When H-phase Ti2AlC ((0001) in-plane biaxial strain of +1.5%) is calculated with PBEsol, the phonon-limited basal-plane resistivity at room temperature is 8.899 uOhm cm, the phonon-limited resistivity along the c axis at room temperature is 35.08 uOhm cm, the electron-phonon coupling parameter is 0.156 and the electronic mean free path ℓ at room temperature is 15.25 nm. Experiment gives unstrained Ti2AlC (211 MAX phase, P63/mmc) a resistivity of 36 μΩ cm (300 K). Experiment gives unstrained Ti2AlC (P63/mmc) a resistivity of 22.7 μΩ cm (ceramic). We ran MS2 on cuprite (Cu2O) (ε_biax = +1% in the (001) plane, all other strains zero) and found that its m_h* (harmonic average over directions) is 0.347 m_0. In the lab, unstrained Cu2O (cuprite, Pn-3m) shows a hole mass of 0.58 m_e. When γ-CuBr (under 1.5 GPa) is calculated with GW (G₀W₀@PBE), the computed band-gap energy is 1.36 eV. Experimentally, CuBr (F-43m) at ambient pressure has a band gap of 2.94 eV (298 K). We ran PET-OMat-S (machine-learned potential) on HfSnO4 (I41/amd) and found that its average volume per atom is 13.2 Å³ per atom.